Simulation summary

Compound  Symmetry  experiment  Method  Result
ZnCaP2O7  P21/c  -  HSE06 hybrid DFT  calculated Eg^dir 6.67 eV; calculated band-gap energy (incl. SOC) 6.67 eV
HfO2 (hafnium oxide)  Pbcn  HfO2 (monoclinic, P21/c): smallest direct gap 5.61 eV (powder, 300 K, diffuse reflectance); HfO2 (phase not stated): band gap 5.6 eV (approximate, gate dielectric)  r2SCAN meta-GGA  calculated Eg^dir 4.82 eV; calculated band-gap energy (incl. SOC) 4.78 eV
BiInSe3  R3m  BiInSe3 (alloy, R-3m): band gap 0.85 eV (film, optical)  HSE06 hybrid DFT  calculated Eg^dir 1.27 eV; calculated band-gap energy (incl. SOC) 0.65 eV; calculated minimum direct band gap with spin-orbit coupling 0.70 eV
Na3Ni2ScO6  C2/m  -  HSE06 hybrid DFT  calculated Eg^dir 2.39 eV
AgH4Te  C2/m  -  r²SCAN+rVV10  calculated Eg^dir 0.66 eV; calculated band-gap energy (incl. SOC) 0.18 eV
Ga3InK2I6  C2/m  -  r²SCAN+rVV10  calculated Eg^dir 2.09 eV; calculated band-gap energy (incl. SOC) 2.01 eV
Al2BaTe2Se2  Cccm  -  HSE06 hybrid DFT  calculated Eg^dir 3.38 eV; calculated band-gap energy (incl. SOC) 2.78 eV; calculated minimum direct band gap with spin-orbit coupling 3.35 eV
Fe2O9S2  C2/m  -  HSE06 hybrid DFT  calculated Eg^dir 3.91 eV
CrEuTeO6  P-31c  -  HSE06 hybrid DFT  calculated Eg^dir 1.81 eV
CoCs5O2Te  P4/mmm  -  HSE06 hybrid DFT  calculated Eg^dir 1.93 eV; calculated band-gap energy (incl. SOC) 1.89 eV
SrIn2(P2O7)2  C2/c  -  HSE06 hybrid DFT  calculated Eg^dir 6.05 eV; calculated band-gap energy (incl. SOC) 5.85 eV
EuSbO2I  Cmcm  -  HSE06 hybrid DFT  calculated Eg^dir 2.20 eV